First-principles data

Calculations on chalcostibite copper antimony disulfide with SevenNet-0+D3(BJ) (machine-learned potential) yield a formation energy per atom of -0.34 eV/atom. Measurements on it find a formation enthalpy of -126.9 kJ/mol (powder, 298 K, EMF with a Cu+ solid electrolyte).
Calculations on Ca2Ag3Au (R-3m) with vdW-DF-C09 yield a computed energy gap of 0.00 eV.